Simulation summary

[r2SCAN+SOC] In₅GaN₂Bi₄ (#5): average volume per atom = 27.4 A^3/atom
[MS1] zinc orthogermanate (#36): average volume per atom = 9.8 A^3/atom; vs experimental value: Zn2GeO4 (R-3): volume = 13.41 Å³/atom (diffraction)
[r2SCAN+D3(BJ)] CuAlTe2 (Pm), at 0.5 GPa: average volume per atom = 25.6 A^3/atom
[GGA-PBEsol] ordered ZnSe₀.₅Te₀.₅ (#160): average volume per atom = 25.2 A^3/atom
[OFR2] SnRuNb₆ (#200): average volume per atom = 17.5 A^3/atom
[GGA-PBEsol] Cs₂FBr (#166): average volume per atom = 35.0 A^3/atom
[r²SCAN] WGe2 (I4/mmm), -0.5% uniaxial strain along [110]: average volume per atom = 15.0 A^3/atom
[HSE06+D3] silicon(IV) selenide (#72), at 4 gigapascals: average volume per atom = 23.7 A^3/atom; vs experimental value: SiSe2 (Ibam) at ambient pressure: volume = 28.28 Å³/atom (diffraction)